Calculated properties

Compound & Symmetry & Case & Method & Remark & Result & experiment \\
\hline
HSSc & No. 187 & - & HSE06 & - & computed least direct gap 1.70 eV & - \\
Bi$_{4}$Te$_{5}$ & No. 123 & - & r2SCAN+rVV10 & - & density 7.72 g/cm³; energy above competing phases 252 meV/atom; cohesive energy 2.52 eV/atom; states at Fermi level 0.51 per eV per atom & - \\
TiMo2In & P4mm & - & r2SCAN & - & volume 17.0 Å³/atom & - \\
Mn2Si3O8 & P-1 & - & r2SCAN & - & shear modulus 33 GPa; Young's modulus 80 GPa & - \\
CFe$_{2}$V$_{2}$ & No. 129 & double counting: fixed, bands: pbesol, kelvin: 600 & PBEsol+DMFT at 600 K with a fixed double counting, paramagnetic & - & paramagnet's gap by DMFT 0.0 eV; paramagnet's largest lasting local moment along one axis by DMFT 1.46 μB; largest instantaneous local moment along one axis by DMFT 2.18 μB & - \\
Co$_{3}$CrP$_{2}$ & No. 11 & - & r2SCAN & - & volume 11.1 Å³/atom & - \\
AgLaMgSe$_{3}$ & No. 12 & - & r2SCAN+rVV10 & - & volume 23.6 Å³/atom & - \\
BiCu$_{2}$Fe$_{4}$LiO$_{12}$ & No. 71 & - & r2SCAN & - & largest atomic moment 3.13 μB; magnetisation 0.84 T; size of the spin polarisation at Fermi level 61 %; lead of parallel spins over the best other order 47.1 meV per magnetic atom & - \\
Pd$_{2}$Te & No. 62 & - & PBEsol+DMFT at 600 K with a fixed double counting, paramagnetic & - & paramagnet's gap by DMFT 0.0 eV; mass enhancement by DMFT 1.00; electronic heat capacity coefficient γ by DMFT, per formula unit 3.9 mJ/(mol K²); largest instantaneous local moment along one axis by DMFT 0.70 μB; paramagnet's largest lasting local moment along one axis by DMFT 0.00 μB & - \\
O$_{5}$RuTi$_{2}$ & No. 15 & - & r2SCAN+U & - & density 5.41 g/cm³; energy above competing phases 111 meV/atom & - \\
VCu2Au & Pbcm & - & r2SCAN & - & formation energy -0.05 eV/atom & - \\
LaNiSi & No. 187 & - & r2SCAN & - & bulk modulus 96 GPa & - \\
Nb2V10Au3Hg & Pmmm & - & r2SCAN & - & magnetic moment 0.00 μB/atom & - \\
CPd$_{2}$ & No. 63 & - & r2SCAN & - & volume 12.9 Å³/atom & - \\
H$_{7}$LaMg$_{2}$ & No. 92 & - & r2SCANh & - & energy to give off H2 0.81 eV per molecule; mass that the first step gives off as H2 2.07 % & - \\
zinc-blende MgSe & - & type: rock salt & the RPA on a second structure type (on r2SCAN's orbitals) & - & relative energy of the rock-salt form by the RPA -11 meV per atom; absolute RPA energy difference from the rock-salt form 11 meV per atom & - \\
YFeOs & Imma & - & r2SCAN & - & bulk modulus 154 GPa & - \\
Ge$_{2}$HfN$_{5}$Sc & No. 2 & - & r2SCAN & - & density 6.56 g/cm³; cohesive energy 5.67 eV/atom & - \\
double perovskite CoMnNd$_{2}$O$_{6}$ & - & transition: Curie & r2SCAN+U fit to orders & - & mean-field Curie temperature by the fit to orders 311 K; Curie-Weiss temperature by the fit to orders 311 K; magnon bandwidth by the fit to orders 113 meV; spin-wave stiffness by the fit to orders 110 meV Å² & - \\
BaCoO$_{2}$ & No. 5 & - & r2SCAN & - & volume 16.5 Å³/atom & BaCoO2 (P3121): volume = 16.62 Å³/atom (diffraction) \\
Li$_{3}$MnNb$_{3}$O$_{7}$ & No. 156 & - & r2SCAN+U & - & largest atomic moment 3.78 μB; magnetisation 0.00 T; lead of parallel spins over the best other order -304 meV per magnetic atom & - \\
Ba2SnGeO6 & R-3m & - & r2SCAN & - & formation energy -2.45 eV/atom & - \\
CdS$_{4}$Y$_{2}$ & No. 119 & - & r2SCAN+rVV10 & - & bulk modulus 82 GPa & - \\
PdC & P3 & - & r2SCAN+rVV10 & the magnetic order is undecided & magnetic moment 0.17 μB/atom & - \\
AlSc$_{2}$ & No. 194 & - & r2SCAN & - & volume 21.3 Å³/atom & - \\
Cd$_{5}$F$_{5}$H$_{6}$O$_{7}$Tl & No. 6 & start: HSE06 & GW (G0W0@HSE06) & - & computed band gap 3.64 eV & - \\
B$_{2}$In$_{3}$Ir$_{12}$Ta & No. 115 & - & HSE06 & - & computed band gap 0.00 eV & - \\
NSe$_{4}$SrV$_{3}$ & No. 51 & - & r2SCAN & - & formation energy -1.30 eV/atom & - \\
BMnO$_{5}$Y & No. 15 & - & r2SCAN+U & - & computed band gap 2.25 eV & - \\
Ga$_{6}$S$_{11}$ & No. 1 & no spin & r2SCAN+rVV10 & - & density 3.40 g/cm³; cohesive energy 3.75 eV/atom & - \\
PbPd$_{9}$ & No. 65 & double counting: fixed, bands: pbesol, kelvin: 600 & PBEsol+DMFT at 600 K with a fixed double counting, paramagnetic & - & paramagnet's gap by DMFT 0.0 eV; mass enhancement by DMFT 1.20; electronic heat capacity coefficient γ by DMFT, per formula unit 34.2 mJ/(mol K²); paramagnet's largest lasting local moment along one axis by DMFT 0.10 μB; largest instantaneous local moment along one axis by DMFT 0.73 μB & - \\
Si$_{3}$Ta$_{4}$ & No. 162 & - & r2SCAN & - & density 12.30 g/cm³; energy above competing phases 113 meV/atom; cohesive energy 7.06 eV/atom; states at Fermi level 0.36 per eV per atom & - \\